compound & space group & case & method & computed smallest direct gap [eV] & experimental value \\
\hline
Be2Cd2STe3 & P-4m2 & - & DD-RSH-CAM & 2.046 & - \\
hexagonal potassium arsenide & - & - & HSE06 & 0.717 & - \\
cubic potassium hexafluoroniobate (KNbF6) & Fm-3m & - & DD-r²SCANH & 12.65 & - \\
hexagonal ordered Ca2NCl0.5I0.5 & P-6m2 & at p = 4 GPa & PBEsol & 2.287 & - \\
InGa2N3 & Imm2 & +2% biaxial strain in the (100) plane, other dimensions held & DD-PBE0 & 1.163 & - \\
2H-aluminum phosphide & - & at p = 3 GPa & r²SCAN0 & 4.357 & AlP (zincblende, F-43m) at ambient pressure: smallest direct gap = 3.62 eV (300 K, excitonic gap, photoluminescence) \\
InGa4N5 & Imm2 & on the lattice of InAl4N5 & LDA & 1.415 & In0.20Ga0.80N (alloy, P63mc): band gap = 2.4 eV (film, 298 K, n-type, corrected for Fermi energy using interpolated electron mass, resonant Raman scattering) \\
triclinic Zr2TiSe3S3 & P1 & - & r²SCAN+D3(BJ) & 0.989 & - \\
orthorhombic bismuth niobate (BiNbO4) & Pbcn & - & r²SCAN+D3(BJ) & 2.966 & BiNbO4 (P-1): optical gap = 3.36 eV (at an unstated temperature, by diffuse reflectance, on a polycrystal) \\
Al3PAs2 & Imm2 & at 8 GPa & PBEsol & 1.287 & - \\
cubic InIrTaLi & F-43m & - & HSE06 & 1.972 & - \\
monoclinic VAg2PO6 & C2/m & -1% (010) biaxial strain & PBEsol & 1.477 & - \\